DFT-r2SCAN run on Hf3TiO8 (No. 166), at 16 GPa finished: theoretical VBM–CBM gap = 2.47 eV
DFT-HSE06 run on Ta4ReS10 (No. 8), keeping the Ta4ReSe10 lattice finished: theoretical VBM–CBM gap = 0.00 eV
r2SCAN+D3(BJ) run on HgBr2 (Cmc21), at 3 GPa (remark: doubtful) finished: theoretical VBM–CBM gap = 1.97 eV; vs expt.: HgBr2 (Cmc21) at ambient pressure: band gap 3.3 eV
DFT-HSE06 run on CsCl-type HfIr finished: theoretical VBM–CBM gap = 0.00 eV
DFT-HSE06 run on SrMgZn2Ga2 (P-3m1), on the lattice of SrMgAg2Ga2 finished: theoretical VBM–CBM gap = 0.00 eV
PBEsol+DMFT run on MnFe6Al5 (No. 65), -3% isotropic strain within the (001) plane finished: theoretical VBM–CBM gap = 0.00 eV
mBJ run on SiGe (No. 58), keeping the SiSn lattice (remark: doubtful: the gap is so narrow that the bands may be crossed or inverted) finished: theoretical VBM–CBM gap = 0.13 eV; vs expt.: Si0.5Ge0.5 (alloy, amorphous): optical gap 1.45 eV (film, hydrogenated a-Si,Ge:H, about 50 at.% Ge, glow discharge, Tauc plot)
PBEsol+SOC run on Ta2MnFeIr2Al2 (No. 115) finished: theoretical VBM–CBM gap = 0.00 eV
DFT-r2SCAN run on LaRu12B6 (No. 166) finished: theoretical VBM–CBM gap = 0.00 eV
r2SCAN+rVV10 run on La2Co2Si (No. 166) finished: theoretical VBM–CBM gap = 0.00 eV
DFT-HSE06 run on MnPd2Co (No. 139) finished: theoretical VBM–CBM gap = 0.00 eV
N12-SX run on Ca2Ir4InSi3 (P-4m2) finished: theoretical VBM–CBM gap = 0.00 eV
HSE12s+SOC run on PdAl6 (No. 123) finished: theoretical VBM–CBM gap = 0.00 eV
DFT-HSE06 run on Sb2O3 (P63mc), at 8 GPa finished: theoretical VBM–CBM gap = 1.44 eV; vs expt.: Sb2O3 (senarmontite, Fd-3m) at ambient pressure: band gap 4.2 eV
GLLB-SC run on Cs2SiF6 (No. 225), +2% (111) biaxial strain, out-of-plane dimension fixed finished: theoretical VBM–CBM gap = 13.20 eV
HSEsol run on RbLiH2Br2Cl2 (No. 5), +1.2% uniaxial deformation along [010] finished: theoretical VBM–CBM gap = 5.58 eV
TASK run on Cs2RbTl3I6 (C2/m), -3.6% biaxial strain in the (001) plane, other dimensions held finished: theoretical VBM–CBM gap = 4.97 eV
vdW-DF2 run on BiNbO4 (No. 13) finished: theoretical VBM–CBM gap = 2.23 eV; vs expt.: BiNbO4 (Pnna): band gap 3.08 eV (powder, diffuse reflectance)
DFT-HSE06 run on InGaAl4P2As4 (No. 12) finished: theoretical VBM–CBM gap = 0.00 eV
HSE06+D3(BJ) run on C6H8O4 (No. 1), at 4 GPa finished: theoretical VBM–CBM gap = 4.56 eV
r2SCAN+D3(BJ) run on ZrTi2Pd5 (Imm2) finished: theoretical VBM–CBM gap = 0.00 eV
DFT-HSE06 run on Ba2CaNAs (P4/mmm) finished: theoretical VBM–CBM gap = 0.28 eV
DFT-PBEsol run on Ti4Se3Te5, 2D slab, keeping the Zr4Se3Te5 lattice finished: theoretical VBM–CBM gap = 0.00 eV
HSE12 run on CClF3 (No. 36) finished: theoretical VBM–CBM gap = 9.19 eV
DFT-HSE06 run on AgGaSO (P1), P1 order with 60% unlike pairs (remark: doubtful: a label or description may not fit the structure that was computed) finished: theoretical VBM–CBM gap = 1.83 eV
DD-r2SCANH run on SrWO4 (No. 141) finished: theoretical VBM–CBM gap = 7.88 eV
HSE06+D3(BJ) run on PdO2F2 (P-1) finished: theoretical VBM–CBM gap = 2.13 eV
LDA (VWN) run on CrRh2Pb (No. 139), +2% (001) biaxial strain, out-of-plane dimension fixed finished: theoretical VBM–CBM gap = 0.00 eV
OFR2 run on SnTe (Pnma) finished: theoretical VBM–CBM gap = 0.46 eV; vs expt.: SnTe (NaCl type, Fm-3m): band gap 0.18 eV (at L)
BEEF-vdW run on TiNb2TaSi4 (Pmm2), on the lattice of TiMo2TaSi4 finished: theoretical VBM–CBM gap = 0.00 eV
DFT-PBEsol run on Cu2PbSe2Te (No. 44) finished: theoretical VBM–CBM gap = 0.00 eV
DFT-PBEsol run on Sc4Bi3Se (Pm-3m), Immm order with 50% unlike pairs finished: theoretical VBM–CBM gap = 0.00 eV